Computed values

CuGe2AsTe (space group P2_1/c, no. 14) by r²SCAN+rVV10 => bulk modulus B_0 34 GPa
Sr-Sn-Bi compound SrSnBi2 (space group P4/mmm, no. 123) by r²SCAN => bulk modulus B_0 44 GPa
tin selenide (SnSe) (space group R-3m, no. 166) by r²SCAN+rVV10 => bulk modulus B_0 28 GPa; vs measured: SnSe (GeS-type orthorhombic (Phase I), Pnma): bulk modulus 39.8 GPa (powder, 300 K, EOS fit to synchrotron XRD P-V data)
lead iron oxide (PbFe2O4) (space group Pnma, no. 62) by r²SCAN+U => bulk modulus B_0 169 GPa
tantalum mercury carbide (Ta2HgC) (space group P6_3/mmc, no. 194) by r²SCAN => bulk modulus B_0 197 GPa
NaP4N7 (space group C2/c) by r²SCAN+rVV10 => bulk modulus B_0 122 GPa
La2(SeO3)2(SeO4) (space group C2/c, no. 15) by r²SCAN => bulk modulus B_0 58 GPa
Li2AgTaTe4 (space group P2/m) by r²SCAN => bulk modulus B_0 38 GPa
Bi2HfO4S (space group P2_1/c, no. 14) by r²SCAN+rVV10 => bulk modulus B_0 118 GPa
magnesium nickel scandium oxide (MgNiSc6O12) (space group R-3, no. 148) by r²SCAN => bulk modulus B_0 176 GPa
AgInSnSe4 (space group I-4) by r²SCAN+rVV10 => bulk modulus B_0 33 GPa
HfTiO2S2 (space group P21) by r²SCAN+rVV10 => bulk modulus B_0 155 GPa
silver zinc indium telluride (AgZn2InTe4) (space group I-42m, no. 121) by r²SCAN+rVV10 => bulk modulus B_0 48 GPa
YAl3O6 (space group C2/m) by r²SCAN => bulk modulus B_0 162 GPa
technetium nitride (Tc3N) (space group P-6m2, no. 187) by r²SCAN => bulk modulus B_0 349 GPa
TaNb2Sn (space group P4/mmm) by r²SCAN => bulk modulus B_0 173 GPa
BaBC7 (space group Amm2) by r²SCAN => bulk modulus B_0 127 GPa
Be4O3(SeO4) (space group P1, no. 1) by r²SCAN => bulk modulus B_0 82 GPa
SmNi2B2C (space group I4/mmm, no. 139) by r²SCAN => bulk modulus B_0 189 GPa
NiV2O6 (space group P21/c) by r²SCAN => bulk modulus B_0 130 GPa
mercury indium arsenide (HgIn4As5) (space group I-4, no. 82) by r²SCAN => bulk modulus B_0 56 GPa
neodymium nitride (NdN) (space group P6_3mc, no. 186) by r²SCAN => bulk modulus B_0 112 GPa; vs measured: NdN (Fm-3m): bulk modulus 146 GPa (high-pressure powder X-ray diffraction)
indium rhodium sulfide (InRh3S6) (space group I4_1/amd, no. 141) by r²SCAN+rVV10 => bulk modulus B_0 93 GPa
SiCH3 (space group P-3, no. 147) by r²SCAN+rVV10 => bulk modulus B_0 28 GPa